Task: estimate the HSEsol result for trigonal MnTe2 (manganese telluride) [P-3m1, no. 164].
Answer: largest on-site spin moment 4.086 μB
In the lab, MnTe2 (Pa-3) shows an ordered moment of 4.28 μB (for Mn, at 4 K).

Q: What does TASK give for Ca_i (q = 0) in cubic Ca6ZrSe8 (calcium zirconium selenide) [Fm-3m, no. 225] (30-atom supercell)?
A: The largest on-site spin moment is 0.806 μB.

Q: What does r²SCAN+rVV10 give for triclinic MnBi2S4 (manganese bismuth sulfide) [P-1, no. 2] (remark: not the ground state)?
A: The largest on-site spin moment is 4.481 μB.

Q: What does HLE16 give for monoclinic In2MnZr2Se6 (indium manganese zirconium selenide) [C2/m, no. 12]?
A: The largest on-site spin moment is 4.555 μB.

Q: What does r²SCAN+rVV10 give for CdMnBr4 [R-3m]?
A: The largest on-site spin moment is 4.527 μB.

Task: estimate the rMS-RPBEl result for trigonal Ba3Hf2MnO9 (barium hafnium manganese oxide) [P-3m1, no. 164].
Answer: largest on-site spin moment 2.774 μB

Task: estimate the r2SCAN result for a sheet of InCrS3.
Answer: largest on-site spin moment 2.943 μB

Q: What does r²SCAN+rVV10 give for a two-dimensional crystal of triclinic MnAs2F12 [P-1, no. 2] (thickness 1 layer)?
A: The largest on-site spin moment is 4.446 μB.

Task: estimate the HSE06 result for rutile VO2 [P42/mnm].
Answer: largest on-site spin moment 0.893 μB

Task: estimate the rev-vdW-DF2 result for monoclinic HfCrS2Te2 [P2/m, no. 10].
Answer: largest on-site spin moment 2.602 μB

Task: estimate the GAM result for the (11-20) surface of BaIrSbO6 [P312] (10.6 Å film).
Answer: largest on-site spin moment 0.680 μB

Task: estimate the PBEsol result for tavorite LiCoSO4F.
Answer: largest on-site spin moment 2.583 μB

Task: estimate the TASK result for H2CuSeO5 [P-1].
Answer: largest on-site spin moment 0.717 μB

Task: estimate the mTASK result for monoclinic Na3HoCl6 (sodium holmium chloride) [P2_1/c, no. 14].
Answer: largest on-site spin moment 3.905 μB

Task: estimate the r²SCAN+rVV10 result for trigonal MgMnTeO6 [P312, no. 149] (remark: not the ground state).
Answer: largest on-site spin moment 2.604 μB

Q: What does r²SCAN+rVV10 give for wolframite-type NiWO4 (remark: not the ground state)?
A: The largest on-site spin moment is 1.677 μB.
In experiments on NiWO4 (P2/c), the ordered moment is 2.25 μB (for Ni, by neutron diffraction, on a single crystal).

Q: What does HSE06 give for monoclinic AgAuCu2F12 (silver gold copper fluoride) [C2, no. 5]?
A: The largest on-site spin moment is 1.097 μB.

Task: estimate the r2SCAN result for BaSrCo4O6 [C2/m].
Answer: largest on-site spin moment 0.919 μB

Q: What does optB86b-vdW give for orthorhombic CrAs2 (chromium arsenide) [Pnn2, no. 34]?
A: The largest on-site spin moment is 2.141 μB.

Task: estimate the EV93 result for MgV4O10 [P-1].
Answer: largest on-site spin moment 0.948 μB

Task: estimate the HSE06 result for Ge_P (site 1 of 2) in triclinic MgSb2P2O10 [P1, no. 1] (1 of 6 replaced) (remark: doubtful).
Answer: largest on-site spin moment 0.189 μB

Task: estimate the HSE06 result for the (11-20) surface plane of trigonal TlCrVI6 (thallium chromium vanadium iodide) [P312, no. 149] (3.5 Å slab).
Answer: largest on-site spin moment 3.735 μB

Task: estimate the LDA result for rhombohedral ZnReF6 (zinc rhenium fluoride) [R-3, no. 148].
Answer: largest on-site spin moment 2.302 μB

Task: estimate the r2SCAN result for a neutral Ir vacancy in YIrZn4 [F-43m] (24-atom cell).
Answer: largest on-site spin moment 0.054 μB